With PET-OMat-S (machine-learned potential), we obtain for Zr6Mo in R-3, no. 148 a volume of 22 Å³ per atom. Calculations on silicon ditelluride in Pa-3, no. 205 (uniaxially strained by -1.6% along [111]) with HISS yield a volume of 25 Å³ per atom. With CHGNet 0.3.0 (machine-learned potential), we obtain for GdY3Cu2O8 in Amm2, no. 38 (uniaxially strained by +2% along [010]) a volume of 13 Å³ per atom. Calculations on body-centered cubic elemental silver (at 5 gigapascals) with HSE yield a volume of 17 Å³ per atom. As measured, Ag (Fm-3m) at ambient pressure has a volume of 17.05 Å³/atom (293 K, diffraction).